First-principles data

ZrW3B4 in Pmm2
functional: PBEsol
remark: without LO-TO splitting
highest zone-center phonon: 721 cm⁻¹

FeRu3Ga12 in Amm2, biaxially strained by +2.4% in the (001) plane
functional: r2SCAN
volume: 17.6 Å³ per atom

ordered Hg0.25Zn0.75S0.5Se0.5 in P3m1
functional: HSEsol
calculated band gap: 1.67 eV

Cd2MgS2Te in P3m1
functional: PET-OMat-S (machine-learned potential)
shear modulus (Hill average): 14.16 GPa
Young's modulus (Hill average): 38.41 GPa
elastic constant C11: 68.02 GPa
elastic constant C12: 33.24 GPa
elastic constant C13: 30.32 GPa
elastic constant C33: 77.20 GPa

Nb4AuGaC2 in P-6m2
functional: r2SCAN
resistivity from phonons at 300 K (in the basal plane): 21.08 μΩ cm
resistivity from phonons at 300 K (along c): 138.1 μΩ cm
electron-phonon coupling constant λ: 0.363
electrons' mean free path at 300 K: 6.348 nm

ordered Cs0.5K0.5InO in Cm
functional: r2SCAN
lowest optical phonon at the zone centre (negative if imaginary): 54.16 cm⁻¹

TiCu5 in Cmmm
functional: HSE06
lowest optical phonon at the zone centre (negative if imaginary): 128.1 cm⁻¹

Sb2S3 in Pmn21
functional: PET-MAD-S 1.6+D3(BJ) (machine-learned potential)
volume: 29.3 Å³ per atom
experiment: Sb2S3 (Pnma): volume = 24.38 Å³/atom (293 K, diffraction)